We ran PBEsol on Al4PAs2Sb (#38) (in the Ga4PAs2Sb lattice) and found that its effective mass of electrons is 0.22 m_0.

We ran PBE on MgGeO3 (#12) and found that its effective mass of electrons is 0.34 m_0.

When LaBiAl2O6 (lanthanum bismuth aluminum oxide) (#155) is calculated with LDA, the effective mass of electrons is 0.31 m_0.

We ran AM05 on CdZn5O6 (cadmium zinc oxide) (#8) and found that its effective mass of electrons is 0.13 m_0.

When a 2D sheet of CdI2 (cadmium iodide) (biaxial in-plane strain ε = +1%) is calculated with r²SCAN, the effective mass of electrons is 0.49 m_0.

When a 2D sheet of MoS2 (molybdenum sulfide) (biaxial in-plane strain ε = -1.2%) is calculated with PBE, the effective mass of electrons is 0.50 m_0.

We ran LDA on SnF2Br2 (#65) and found that its effective mass of electrons is 0.39 m_0.

We ran PBEsol on In2AlP2Sb (#44) (+1% strain applied along the [001] axis) (remark: doubtful: the gap is so narrow that the bands may be inverted) and found that its effective mass of electrons is 0.05 m_0.

When Pb2TiHfO6 (P4/mmm) (at 4 GPa) is calculated with PBEsol (remark: doubtful), the effective mass of electrons is 0.73 m_0.

We ran PBE on Ba2PbSn3O9 (P4/mmm) (at 10 GPa) and found that its effective mass of electrons is 0.23 m_0.

In experiments on SiO2 (amorphous), the electron mass is 0.5 m_e (film, tunnelling effective mass, thermally grown thin oxide, Fowler-Nordheim tunnelling). When rutile-type SiO2 is calculated with optB88-vdW, the effective mass of electrons is 0.44 m_0.

We ran mBJ on PbSi2C3 (#44) and found that its effective mass of electrons is 0.35 m_0.

We ran PBE on BaPbHf2O6 (Pmm2) and found that its effective mass of electrons is 0.97 m_0.

When BaCaTi2O6 (barium calcium titanium oxide) (#160) is calculated with optB86b-vdW, the effective mass of electrons is 0.99 m_0.

When W2Mo2S7Se (#156) ((0001) biaxial strain, ε = -2%) is calculated with PBE+D3(BJ), the effective mass of electrons is 0.54 m_0.

We ran PBE on Sc2O3 (scandium oxide) (#167) (at 2 gigapascals) and found that its effective mass of electrons is 1.65 m_0.

We ran PBEsol on a sheet of GeBiSbTe4 and found that its effective mass of electrons is 0.09 m_0.

When WMo3Te8 (tungsten molybdenum telluride) (#44) (strained +4.5% in shear between [001] and [010]) is calculated with rev-vdW-DF2 (remark: doubtful), the effective mass of electrons is 0.48 m_0.

When Zr2SnPtS8 (zirconium tin platinum sulfide) (#12) is calculated with GFN1-xTB (tight binding) (remark: doubtful: the gap is so narrow that the bands may be inverted), the effective mass of electrons is 0.50 m_0.

When Zn2Al2O5 (zinc aluminum oxide) (#194) (at 8 gigapascals) is calculated with r²SCAN, the effective mass of electrons is 0.35 m_0.

We ran PBE on Zn3SSe2 (#36) ((100) plane strained biaxially by -4.5%, remaining dimensions unchanged) and found that its effective mass of electrons is 0.14 m_0.

When NaSbTe2 (#156) is calculated with PBE, the effective mass of electrons is 0.16 m_0.

In the lab, MoSe2 (1H monolayer, P63/mmc) shows an electron mass of 0.8 m_e (monolayer, temperature dependence of Shubnikov-de Haas oscillation amplitude). We ran GFN1-xTB (tight binding) on 3R-MoSe2 (#160) ((0001) plane strained biaxially by +1.5%, remaining dimensions unchanged) (remark: doubtful: it relaxed to a cell whose proportions differ from the given one's by over 8%) and found that its effective mass of electrons is 0.91 m_0.

We ran LDA on Y2GaVO7 (yttrium gallium vanadium oxide) (#8) (remark: doubtful) and found that its effective mass of electrons is 3.80 m_0.